DFT results

MnCrP<sub>2</sub> (space group P6<sub>3</sub>/mmc, hexagonal) | AM05 | net magnetic moment μ: 0.25 Bohr magnetons per atom
Rb<sub>2</sub>SrSn<sub>2</sub>S<sub>4</sub> (space group C2/m, monoclinic), (001)-plane biaxial strain: +2%, cell clamped out of plane | TM | computed band gap: 0.94 eV
ordered Mg<sub>0.25</sub>Hg<sub>0.25</sub>Zn<sub>0.5</sub>Te (space group Amm2, orthorhombic) | HSE | computed lowest direct band-gap energy E<sub>dir</sub>: 1.355 eV | m<sub>h</sub>* (harmonic average over directions): 0.211 m0
Ta<sub>7</sub>Ge (space group I4/mmm, tetragonal) | PET-OMat-S (machine-learned potential) | compression modulus: 176 GPa
Sr<sub>6</sub>AsP<sub>2</sub>At<sub>3</sub> (space group C2/m, monoclinic), 33% unlike-species pairs, C2/m ordering | HSE | theoretical density: 4.906 g/cc | average nearest-neighbor distance ⟨d<sub>NN</sub>⟩: 3.185 Å | unit-cell parameter a: 7.935 Å | lattice constant b: 13.74 Å | cell parameter along the c axis: 16.26 Å | lattice parameter β (conventional cell): 99.36 °
KTl2TaSe4 (space group I-42m), on the lattice of RbTl2TaSe4 | GAM | single-crystal elastic constant C44: 2.13 GPa
Ca2CdO3 (space group Immm) | HSE | computed band gap: 3.54 eV
Fe<sub>3</sub>Ge (space group Pm-3n, cubic) | r²SCAN | DOS within ~0.2 eV of E<sub>F</sub>: 0.379 states/eV per atom | spin polarisation near the Fermi level: -29.78 % | maximum site-projected spin moment: 2.750 μ_B; vs observed: Fe3Ge (Pm-3m): ordered moment 2.2 μB (for Fe, by magnetisation measurements)
W2PtCo2Si4 (space group P3m1) | r²SCAN | formation energy per atom: -0.09 eV/atom
CaSbO<sub>3</sub> (space group C2/m, monoclinic) | HSE | formation energy per atom: -2.05 eV/atom
C<sub>11</sub>H<sub>7</sub>AuIN (space group P-1, triclinic) | r2SCAN+D3(BJ) | d<sub>max</sub> from H to its first coordination shell: 1.084 Å
Ti<sub>2</sub>ZrMoC<sub>4</sub> (space group C2/m, monoclinic) | r²SCAN | DOS within ~0.2 eV of E<sub>F</sub>: 0.330 states/eV per atom | G<sub>H</sub>: 193.1 GPa | aggregate Young's modulus Y (VRH): 468.6 GPa | Hill-averaged Poisson ratio: 0.213 | aggregate compressional wave velocity V<sub>P</sub>: 9.145 km/s | shear sound speed (polycrystalline): 5.521 km/s
Au<sub>5</sub>In<sub>4</sub>Bi (space group P3m1, trigonal) | r2SCAN+SOC (remark: doubtful: it includes the strain energy of another functional's geometry) | formation energy per atom: -0.12 eV/atom
Pd2CoSn4 (space group C2/m), +3% biaxial strain in the (001) plane | DFT-LDA | DOS within ~0.2 eV of E<sub>F</sub>: 0.496 states/eV per atom
Mo2S3 (space group P21/m) | LAK | DOS within ~0.2 eV of E<sub>F</sub>: 0.390 states/eV per atom
LuNiIn<sub>2</sub> (space group Cmcm, orthorhombic), biaxially strained by +2.4% in the (001) plane | PET-MAD-S 1.6 (machine-learned potential) | atomic volume: 20.0 Å³ per atom
ordered PbMg<sub>0.5</sub>Zn<sub>0.5</sub>Se<sub>2</sub> (space group Pm, monoclinic) | HSE | computed band gap: 2.11 eV
IrCu7 (space group P4/mmm), +1.8% shear strain between [100] and [001] | vdW-DF-C09 | DOS within ~0.2 eV of E<sub>F</sub>: 0.464 states/eV per atom
NpSO<sub>5</sub>, 2D slab, both in-plane lattice constants changed by +3.6% | HSE | maximum site-projected spin moment: 1.107 μ_B
EuCu (space group P6<sub>3</sub>/mmc, hexagonal) | GGA-PBEsol | DOS within ~0.2 eV of E<sub>F</sub>: 1.557 states/eV per atom | spin polarisation near the Fermi level: 67.66 % | G<sub>H</sub>: 13.27 GPa | aggregate Young's modulus Y (VRH): 34.30 GPa | single-crystal elastic constant C11: 66.64 GPa | single-crystal elastic constant C12: 32.66 GPa
BaIn<sub>2</sub>O<sub>4</sub> (space group P2<sub>1</sub>/m, monoclinic) | MS-B86bl | m<sub>h</sub>* (harmonic average over directions): 1.484 m0
hexagonal ZnTe (space group P6<sub>3</sub>mc, hexagonal) | WC | computed lowest direct band-gap energy E<sub>dir</sub>: 1.058 eV; vs observed: ZnTe (P63mc): band gap 2.3 eV (nanostructure, micro-photoluminescence of single nanowires at room temperature)
CaBSbO<sub>5</sub> (space group P3<sub>1</sub>21, trigonal) | r²SCAN | theoretical density: 4.149 g/cc | average nearest-neighbor distance ⟨d<sub>NN</sub>⟩: 1.731 Å | unit-cell parameter a: 7.001 Å | cell parameter along the c axis: 7.147 Å | ⟨d<sub>NN</sub>⟩ (Sb site, 4-fold coordination): 1.878 Å
FeZnPb<sub>2</sub>O<sub>6</sub> (space group R3, rhombohedral), +1.5% uniaxial deformation along [0001] | HSE | maximum site-projected spin moment: 4.147 μ_B